Simulation summary

compound  space group  case  functional  remark  result  experimental value
MnHg3Se4  P-43m, no. 215  AFM, alternating (110) planes  WC  -  maximum spin magnetic moment on a single atom 4.269 μ_B  -
Ba3FeSn2O9  P-3m1, no. 164  -  sX-LDA  -  maximum spin magnetic moment on a single atom 4.477 μ_B  -
LiCrS2  P-3m1, no. 164  in the LiCrSe2 lattice  TPSS  -  maximum spin magnetic moment on a single atom 3.006 μ_B  unstrained LiCrS2 (P-3m1): ordered moment 2.26 μB (powder, for Cr, neutron diffraction)
Ag3Mn3VSe8  R-3m, no. 166  -  DFT-HSE06  -  maximum spin magnetic moment on a single atom 4.136 μ_B  -
tetragonal KMnF3  I4/mcm, no. 140  +3% [001] uniaxial strain, lateral dimensions fixed  PBEsol+U  not the ground state  maximum spin magnetic moment on a single atom 4.682 μ_B  KMnF3 (Pnma): ordered moment 4.8 μB (for Mn, give or take 0.2, at 10 K, by neutron diffraction, on a powder)
Ba2UMnO6  Fm-3m, no. 225  -  DFT-r2SCAN  -  maximum spin magnetic moment on a single atom 4.381 μ_B  -
La3FeO6  Cmc21, no. 36  -  LC-ωPBE  -  maximum spin magnetic moment on a single atom 4.047 μ_B; median of the optical transition energies 16.71 eV  -
VOF  P41212  -  HSE03  -  maximum spin magnetic moment on a single atom 1.640 μ_B  -